Task: estimate the r2SCAN and r2SCAN+rVV10 result for 3R-MoTe₂.
Answer: n (E ⊥ c) 4.341 and refractive index for light polarized along the c axis 2.933
Measurements on MoTe2 (2H, P63/mmc) find a refractive index of 4.9 (single crystal, in the basal plane, 77 K, long-wavelength limit, n-type) and a refractive index of 3.3 (at 1550 nm, along c, spectroscopic ellipsometry).